When Al5Ni8Mn7 in P4/mmm, No. 123 is calculated with DFT (r2SCAN), the largest atomic moment is 3.74 μB, the magnetisation is 0.69 T, the size of the spin polarisation at Fermi level is 27 % and the lead of parallel spins over the best other order is -113 meV per magnetic atom.

When BiCu2O3 in P21/m is calculated with r2SCAN+U+rVV10, the density is 7.69 g/cm³ and the energy above competing phases is 89 meV/atom.

We ran DFT (r2SCAN) on Ti2SrRb2O6 in I4/mmm, No. 139 and found that its net moment is 0.0 μB/atom.

When Ir3Ni in I4/mmm, No. 139 is calculated with DFT (r2SCAN), the energy of formation is 0.0 eV/atom.

When the Al6TiSc2 (102) surface in I4_1/amd, No. 141 is calculated with DFT (r2SCAN), the surface energy is 1.5 J/m2.

When the Th4Ge3Bi (010) surface in Cmcm, No. 63 is calculated with r2SCAN+rVV10, the surface energy is 0.6 J/m2.

When AlSi2C2N in P3m1, No. 156 is calculated with DFT (r2SCAN), the volume is 10 Å³/atom.

We ran hybrid DFT (HSE06) on BiMgK in P6_3/mmc, No. 194 and found that its theoretical least direct gap is 0.67 eV and its theoretical band gap with spin-orbit coupling is 0.00 eV. Measurements on BiMgK (P4/nmm) find a band gap of 0.02 eV (single crystal, 5.2 K, scanning tunnelling spectroscopy).

When Zr3TaC4 in Pm-3m is calculated with DFT (r2SCAN), the bulk modulus is 257 GPa.

We ran DFT (r2SCAN) on Pd5SrSi in P4/mmm, No. 123 and found that its bulk modulus is 119 GPa.

We ran DFT (r2SCAN) on SbB4As3O16 in I-4, No. 82 and found that its volume is 12 Å³/atom.

We ran DFT (r2SCAN) on AlPt3PdTi3Ge4 in R3m, No. 160 and found that its volume is 17 Å³/atom.